DFT results

* In₃AsSb₂ (space group Imm2, no. 44): GGA-PBEsol V/N 32 Å³/atom
* NiCu₆ (space group C2/m, no. 12): GGA-PBE V/N 12 Å³/atom
* Ge₅Si (space group Imm2, no. 44), (100) surface, H-terminated 8.0 Å slab: LAK VBM depth below vacuum 4.7 eV
* Lu2NbVO8 (space group I-4), Zr substituting for Lu (site 2 of 2), 1 in 4: HSE calculated largest eigenvalue gap in the neighborhood of the Fermi level 2.188 eV, calculated energy gap between occupied and unoccupied states 0.839 eV, net spin magnetization integrated over the cell 1 μB, maximum local spin moment 0.710 μB
* rock-salt LaSe (space group Fm-3m), (001) surface, 18.3 Å film: BLYP DOS within ~0.2 eV of E_F 0.673 states/eV per atom
* WCo₃ (space group Pm-3m, no. 221), (111) surface, 4.1 Å thick: GGA-PBE mean nearest-neighbor separation 2.398 Å, height difference between the highest and lowest nuclei in the film 2.046 Å, shortest interatomic distance 2.398 Å
* ZnSe (zinc selenide) (space group P4/nmm, no. 129), atomically thin sheet, 4 ML: PBE+D3(BJ) mean nearest-neighbor separation 2.518 Å
* GeSb₂Se₄ (space group R3m, no. 160): rev-vdW-DF2 unit-cell edge length a 4.024 Å, lattice parameter c 39.01 Å, D_calc 5.757 g/cm3, mean nearest-neighbor separation 2.792 Å, average spacing between neighboring layers 13.00 Å
* BiSbTe₃ (space group R3m, no. 160), neutral vacancy on the Sb sublattice, relative to the pure elements, supercell of 35 atoms: DFT-LDA (remark: doubtful: it includes the strain energy of another functional's geometry) E_f 1.9 eV
* 2H-LiNbS₂, (11-20) surface, 8.4 Å thick: GGA-PBE mean nearest-neighbor separation 2.449 Å, height difference between the highest and lowest nuclei in the film 6.996 Å, shortest interatomic distance 2.379 Å
* rock-salt barium sulfide (space group Fm-3m, no. 225), (001) surface, 19.3 Å thick: PBE+D3(BJ) calculated E_g^dir 1.996 eV [lab value: bulk BaS (NaCl type, Fm-3m): smallest direct gap = 3.94 eV (single crystal, 2 K, direct gap at X point)]
* GeSi₂N₄ (space group P2₁/m, no. 11): GGA-PBEsol calculated bandgap energy 3.6 eV
* Y₂Sc₃N₅ (space group I4/mmm, no. 139), (110) surface, 4.7 Å thick: GGA-PBEsol VBM depth below vacuum 3.0 eV
* corundum-type Ti2O3 (space group R-3c), (10-11) surface, 8.3 Å film: GGA-PBEsol mean nearest-neighbor separation 1.904 Å, height difference between the highest and lowest nuclei in the film 7.730 Å, shortest interatomic distance 1.824 Å
* MnBi₂Te₄ (space group R-3m, no. 166): PBE+D3(BJ) (remark: not the ground state) V/N 31 Å³/atom [lab value: volume = 31.69 Å³/atom (diffraction)]
* LiAg3O2 (space group Ibam), neutral O vacancy, 24-atom cell, from the pure elements: GGA-PBE E_f 1.7 eV
* anhydrite (CaSO4) (space group Cmcm), (001) surface, 14.0 Å film: GGA-PBEsol VBM depth below vacuum 7.2 eV
* WMoS2Se2 (space group P3m1), neutral W-on-Mo antisite (next to 6 Se), 36-atom cell, from the pure elements: PET-OMat-S (machine-learned potential) (remark: doubtful: it includes the strain energy of another functional's geometry) E_f 0.4 eV
* FeNiB₂ (space group Pmc2₁, no. 26), (010) surface, 11.7 Å thick: GGA-PBEsol E_surf 3.1 J/m²
* Y₃Ni₂PdAl₃ (space group P-6, no. 174): GGA-PBE D_calc 5.586 g/cm3, mean nearest-neighbor separation 2.708 Å, unit-cell edge length a 7.065 Å, lattice parameter c 3.930 Å, mean Pd–neighbor distance (9 nearest neighbors) 2.893 Å, mean Ni–neighbor distance (9 nearest neighbors) 2.753 Å
* K₃Na₂Cl₅ (space group Immm, no. 71), (010) surface, 9.1 Å thick: DFT-LDA electron affinity 1.7 eV
* 4H-zinc sulfide, Ga on the Zn site (site 2 of 2), +1.6% (0001) epitaxial strain, dopant fraction 1/16: MACE-MPA-0 (machine-learned potential) substitution energy 0.5 eV
* ZrTiSe₄ (space group P2/m, no. 10), La on the Zr site, +2.4% (100) epitaxial strain, dopant fraction 1/4: SevenNet-0 (machine-learned potential) (remark: doubtful: it includes the strain energy of another functional's geometry) substitution energy 0.2 eV
* MgZnO₂ (space group P3m1, no. 156), (11-20) surface, 9.9 Å thick: WC electron affinity 3.5 eV
* HfZr₂N₃ (space group P-3m1, no. 164): PET-OMAD-S (machine-learned potential) single-crystal elastic constant C44 187.0 GPa, ν_H 0.262, longitudinal wave speed c_L in a polycrystal 6.779 km/s, transverse wave speed c_T in a polycrystalline solid 3.850 km/s, θ_D from the mean sound velocity 562.2 K
* montroydite (HgO) (space group Pnma), P substituting for O, 1 in 16: r2SCAN+D3(BJ) unit-cell edge length a 6.709 Å, unit cell dimension b 5.516 Å, lattice parameter c 3.611 Å, ⟨d⟩ from the doped site to its 2 NNs 2.333 Å, ΔV_atom/V_atom 2.780 %
* TiGeSi (space group Fdd2, no. 43), (010) surface, 8.6 Å thick: DFT-LDA DOS within ~0.2 eV of E_F 0.899 states/eV per atom
* 4H-silver, (0001) surface, 11.7 Å thick: GGA-PBEsol E_surf 1.0 J/m² [lab value: Ag (Fm-3m): mean surface energy = 1.13 J/m²]
* B1 yttrium nitride, (001) surface, 9.7 Å thick: GGA-PBEsol E_surf 1.1 J/m²
* Ir (iridium), (110) surface, 8.1 Å thick: r²SCAN DOS within ~0.2 eV of E_F 1.154 states/eV per atom
* NaAgCl₂ (space group P4/mmm, no. 123): GGA-PBEsol heat of formation -1.1 eV atom⁻¹
* TaW₂N₃ (space group P-62c, no. 190): GGA-PBE calculated bandgap energy 0.0 eV